[PBEsol] bismuth telluride in R3̄c: atomic volume = 37.3 Å³/atom [measured: Bi2Te3 (R-3m): volume = 33.95 Å³/atom (diffraction)]
[PET-OMat-S (machine-learned potential)] PbGe₄SiN₈ in I4̄, uniaxially strained by +0.8% along [001]: atomic volume = 12.3 Å³/atom
[r2SCAN] Co₃Si in P6₃/mmc: atomic volume = 10.6 Å³/atom
[r2SCAN] Ba₂Ca₂Hg₂AsPBi₂ in Cm: atomic volume = 31.3 Å³/atom